## open-framework Si (Si24), Sb_Si defect (site 3 of 3), 1/36 substitution
PBE results
calculated largest gap near E_F: 0.346 eV
calculated E_gap (HOMO-LUMO): 0.000 eV
experimental value: undoped Si (Si24, orthorhombic, Cmcm): band gap 1.3 eV (direct, approximate value)

## rhombohedral Sb₂Se₃, As_Se defect (6-fold site), 1/21 substitution
PBE+D3(BJ) results
calculated largest gap near E_F: 0.222 eV
calculated E_gap (HOMO-LUMO): 0.000 eV
experimental value: undoped Sb2Se3 (orthorhombic, (Sb2Se3)n ribbons along c, Pnma): band gap 1.29 eV (single crystal, 300 K, optical absorption)

## SiC [P3m1], B substituting for C (site 1 of 5), 1 in 20
LDA results
calculated largest gap near E_F: 1.002 eV
calculated E_gap (HOMO-LUMO): 0.000 eV
experimental value: undoped SiC (2H, P63mc): band gap 3.2 eV

## ZrTi3O8 [Pm]
optB88-vdW results
calculated largest gap near E_F: 2.910 eV
calculated E_gap (HOMO-LUMO): 2.910 eV

## MnCr₂O₄ [#216], neutral V_O defect (site 2 of 2), 28 atoms per supercell
HSEsol results
calculated largest gap near E_F: 2.534 eV
calculated E_gap (HOMO-LUMO): 2.534 eV
total spin moment m_s of the cell: 24 Bohr magnetons
largest local spin magnetic moment μ_spin: 4.065 Bohr magnetons
experimental value: undoped MnCr2O4 (Fd-3m): band gap 2.5 eV (single crystal, 10 K, optical conductivity onset from reflectivity)

## SiSe₂ [#15]
HSE06@PBE results
calculated largest gap near E_F: 2.380 eV
calculated E_gap (HOMO-LUMO): 2.380 eV
experimental value: SiSe2 (phase not stated): band gap 2.4 eV

## PbCdSSe [R3m], neutral S vacancy, 28-atom cell
rev-vdW-DF2 results
calculated largest gap near E_F: 0.464 eV

## BaTe₂ [#140], neutral V_Te defect, 24 atoms per supercell
PBEsol results
calculated largest gap near E_F: 0.332 eV
calculated E_gap (HOMO-LUMO): 0.332 eV

## BaSrTi2O6 [Cm], neutral Ti vacancy (site 1 of 2), 30-atom cell
LDA results
calculated largest gap near E_F: 1.720 eV
calculated E_gap (HOMO-LUMO): 0.000 eV
experimental value: Ba0.5Sr0.5TiO3 (alloy, Pm-3m): optical gap 3.05 eV (film, spin-coated at 5500 rpm on Si, annealed at 850 C, Tauc plot from reflectance)

## HgCd2STe2 [P3m1]
HSEsol results
calculated largest gap near E_F: 0.302 eV
calculated E_gap (HOMO-LUMO): 0.302 eV

## Zn₃SSe₂ [#156], Cl_S defect, 1/4 substitution
r2SCAN results
calculated largest gap near E_F: 1.726 eV
calculated E_gap (HOMO-LUMO): 0.000 eV

## SnGeSSe [#6], neutral V_S defect (next to 1 Ge and 2 Sn), 32 atoms per supercell
r2SCAN+rVV10 results
calculated largest gap near E_F: 0.550 eV
calculated E_gap (HOMO-LUMO): 0.550 eV

## NiPtF₆ [#148], neutral Hᵢ defect, 32 atoms per supercell
WC results
calculated largest gap near E_F: 0.665 eV
calculated E_gap (HOMO-LUMO): 0.000 eV

## zinc-blende Si₀.₅Ge₀.₅, B_Si defect, 1/16 substitution
r2SCAN results
remark: doubtful: the k-points may have missed a band edge, or a crossing of bands
calculated largest gap near E_F: 0.822 eV
calculated E_gap (HOMO-LUMO): 0.000 eV
experimental value: Si0.5Ge0.5 (alloy, amorphous): optical gap 1.43 eV (film, hydrogenated a-Si,Ge:H, about 50 at.% Ge, magnetron sputtered, Tauc plot)

## α-quartz SiO2 [P3121], neutral Si vacancy, 27-atom cell
PBEsol results
calculated largest gap near E_F: 3.826 eV
calculated E_gap (HOMO-LUMO): 0.205 eV
experimental value: undoped SiO2 (P3121): band gap 8.6 eV (XPS valence edge plus core-level electron energy loss onset)

## HfZrGeTiO₈ [#82], neutral V_Ge defect, 60 atoms per supercell
PBE results
calculated largest gap near E_F: 2.198 eV
calculated E_gap (HOMO-LUMO): 0.546 eV

## SbSeI [#62], P_Se defect, 1/8 substitution
optB88-vdW results
calculated largest gap near E_F: 1.096 eV
calculated E_gap (HOMO-LUMO): 0.000 eV
experimental value: undoped SbSeI (Pnma): band gap 1.71 eV

## Ga₂AlP₃ [#156], Pb_Ga defect (site 3 of 4), 1/12 substitution
HSEsol results
calculated largest gap near E_F: 1.100 eV
calculated E_gap (HOMO-LUMO): 0.000 eV
largest local spin magnetic moment μ_spin: 0.103 Bohr magnetons

## Mg2ZnO3 [P-3m1], neutral O vacancy (next to 6 Mg), 24-atom cell
PBEsol results
calculated largest gap near E_F: 1.052 eV
calculated E_gap (HOMO-LUMO): 1.041 eV

## InGaAlP₃ [#8], biaxially strained by +1.6% in the ordered crystal's own (100) plane
HSE06 results
calculated largest gap near E_F: 2.208 eV
calculated E_gap (HOMO-LUMO): 2.208 eV

## ordered CdS₀.₅Se₀.₅ [#156]
revPBE results
calculated largest gap near E_F: 1.011 eV
calculated E_gap (HOMO-LUMO): 1.011 eV

## K2NaCl3 [P-3m1]
PBEsol results
calculated largest gap near E_F: 4.980 eV
calculated E_gap (HOMO-LUMO): 4.980 eV

## cubic GaN, P_N defect, 1/16 substitution
HSE06@PBE results
calculated largest gap near E_F: 2.454 eV
calculated E_gap (HOMO-LUMO): 2.454 eV
experimental value: undoped GaN (zincblende, F-43m): band gap 3.27 eV (direct)

## ordered Ge₁.₅Si₁.₅N₄ [#174], neutral Si_Ge defect, 28 atoms per supercell
PBE results
calculated largest gap near E_F: 3.278 eV
calculated E_gap (HOMO-LUMO): 3.278 eV